According to DFT (LDA), Bi1 Ga1 Lu2 O6 in P-6m2 has a hole mass (harmonic mean over directions) of 0.949 m_e.
According to PBE+D3(BJ), Ga1 In1 S2 in P-6m2 has a lowest optical phonon at the zone centre (negative if imaginary) of 18.17 cm⁻¹.
According to DFT (LDA), Pb4ICl7 in Pm has a hole mass (harmonic mean over directions) of 1.553 m_e, a shear modulus (Hill average) of 13.50 GPa, a Young's modulus (Hill average) of 35.72 GPa, a Poisson's ratio (Hill average) of 0.323 and a longitudinal speed of sound in a polycrystal of 2.806 km/s.
At the DFT-PBE level, Cd4CI4 in I4/mmm shows a theoretical band gap of 0.0 eV.
At the r2SCAN+D4 level, a sheet of GaS (+1.2% biaxial strain in its plane) shows an ionization energy of 6.4 eV.
At the DFT-PBE level, Au1 Co1 In2 in Cmmm (+3% (100) biaxial strain, out-of-plane dimension fixed) (remark: doubtful: the average over energy may be far from the value at the Fermi level itself, and can even change the other way) shows a density of states within about 0.4 eV of the Fermi level of 0.679 states/eV per atom and a spin polarisation near the Fermi level of -44.04 %.
At the PET-OMAD-S (machine-learned potential) level, Y2GaN3 in Cm shows an energy of formation of -1.2 eV/atom.
According to PBEsol+U, Mg3 O5 Sn2 in I4/mmm has a hole mass (harmonic mean over directions) of 0.856 m_e.
At the PET-OMAD-S+D3(BJ) (machine-learned potential) level, Ag1 I6 Lu1 Na2 in Fm-3m (remark: without LO-TO splitting) shows a top optical phonon of 150 cm-1.
At the PET-OMat-S (machine-learned potential) level, Nb2ZrMoO8 in Pmm2 (remark: without LO-TO splitting) shows a top optical phonon of 630 cm-1.
According to DFT (LDA), As1 B4 N3 in Imm2 (remark: doubtful: it includes the strain energy of another functional's geometry) has an energy of formation of -0.6 eV/atom.
At the CHGNet 0.3.0 (machine-learned potential) level, Cu shows a volume of 12 Å³/atom. Experiment gives it a volume of 11.79 Å³/atom (293 K, diffraction).
At the DFT-PBEsol level, Ag1 Mo7 in C2/m (under biaxial strain of +1% in the (001) plane) shows a longest distance from Mo to its first shell of neighbours of 3.226 Å and a strain normal to the (001) plane of -0.912 %.
At the SevenNet-l3i5 (machine-learned potential) level, B-type Lu₂O₃ shows a volume of 13 Å³/atom. When Lu2O3 (I213) is measured, the volume is 13.94 Å³/atom (diffraction).
According to LAK, rock-salt PbSe in Fm-3m (under biaxial strain of -1% in the (111) plane) has a volume of 31 Å³/atom. In the lab, unstrained PbSe (Fm-3m) shows a volume of 28.71 Å³/atom (diffraction).
At the HSE06@PBE level, 3R-WS2 in R3m (-2.25% biaxial strain in the (0001) plane) shows a theoretical smallest direct gap of 2.864 eV. Experiment gives unstrained WS2 (3R, R3m) a smallest direct gap of 2.06 eV (77 K, A exciton transition energy, exciton binding not added).